Calculated properties

monoclinic AuBi<sub>2</sub>PdSn<sub>6</sub> (space group P2) | PBEsol | lattice constant a 6.558 Å | lattice constant b 6.558 Å | lattice constant c 6.685 Å | density 9.436 g/cm³ | mean distance to the nearest neighbour 2.825 Å | β of the conventional cell 118.7 °
rhombohedral LaNi<sub>2</sub>Si (space group R-3m) | PBEsol | lattice constant a 3.973 Å | lattice constant c 14.87 Å | density 6.966 g/cm³ | mean distance to the nearest neighbour 2.494 Å | shortest distance between two atoms 2.342 Å [measured: a = 4.026, c = 15.066 Å (SrCu2Ga type, rhombohedral, single crystal, 300 K, hexagonal setting, single-crystal XRD)]